- Al2PtRh [P4/mmm], neutral Pt vacancy defect (VPt), 32-atom supercell at -2.25% equibiaxial strain parallel to (001), pure elements as reservoirs: PET-OMat-S (machine-learned potential) E_f 1.2 eV
- H2NiO2 [P-3m1], sheet, 2 layers: r²SCAN+rVV10 ionisation energy 2.8 eV
- InCu2ScO4 [P-3m1], neutral antisite Sc on the Cu sublattice (ScCu), 32-atom supercell at -1% equibiaxial strain parallel to (0001), pure elements as reservoirs: vdW-DF-cx (remark: doubtful: it includes the strain energy of another functional's geometry) E_f -2.1 eV
- (110)-oriented Zr2Cu surface [C2/m], 12.0 Å thin film: r²SCAN+D3(BJ)-ATM density of states N(E) averaged over approximately E_F ± 0.2 eV 1.009 states/eV per atom
- BaSrF2I2, sheet: MACE-MPA-0 (machine-learned potential) (remark: doubtful: the cell and its end members may not have kept one structure) mixing enthalpy ΔH_mix with respect to SrFI and BaFI in the same 2D structure 8.206 meV/atom
- YB2C2 [P4/mbm], substitutional Sc on the Y site (ScY), 1 out of 8: DFT (PBEsol) energy of substitution 0.6 eV
- BiSbSe2Te [P2/m], isolated sheet, thickness of 2 layers: PBE+D3(BJ) calculated minimum direct band gap 0.562 eV [lab value: bulk BiSbSe2Te (tetradymite solid solution, R-3m): band gap = 0.3 eV (77 K, scanning tunneling spectroscopy)]
- Li2MgTl [Fm-3m], (110) surface, 4.7 Å film: DFT (PBEsol) workfunction 3.4 eV
- AlAg [Pmmn], neutral Al vacancy defect (VAl), -1.2% biaxial strain in the (010) plane, 32-atom supercell: DFT (PBE) density of states N(E) averaged over approximately E_F ± 0.4 eV 0.271 states/eV per atom
- (001)-oriented ZrHfO4 surface [P21/c], 5.4 Å thin film: vdW-DF2 ionisation energy 6.9 eV
- Na3LiO2 [Pn-3m]: DFT (PBEsol) (remark: doubtful) hole effective mass (harmonic mean over directions) 1.410 mₑ
- SnCuO2 [P4mm]: rev-vdW-DF2 lattice parameter a 3.828 Å, lattice parameter c 4.370 Å, theoretical density 5.557 g/cm3, mean nearest-neighbor separation 2.025 Å, average interlayer distance d 4.370 Å
- InScY2N4 [R-3m], substitutional Ca on the Sc site (CaSc), 1 out of 4: MACE-MPA-0 (machine-learned potential) energy of substitution 2.1 eV
- (11-20)-oriented AlGaInP3 surface [P3m1], 4.0 Å thin film: DFT (PBEsol) ionisation energy 5.7 eV
- NiAg2Al3 [P4/mmm], (110) surface, 8.4 Å film: DFT (r2SCAN) (remark: doubtful: it includes the strain energy of another functional's geometry) surface energy σ 1.2 J/m²
- spinel Cr2CdSe4, neutral Se self-interstitial (Se_i), 28-atom cell, μ_i = μ_i(pure element): PET-OMat-S (machine-learned potential) E_f 1.7 eV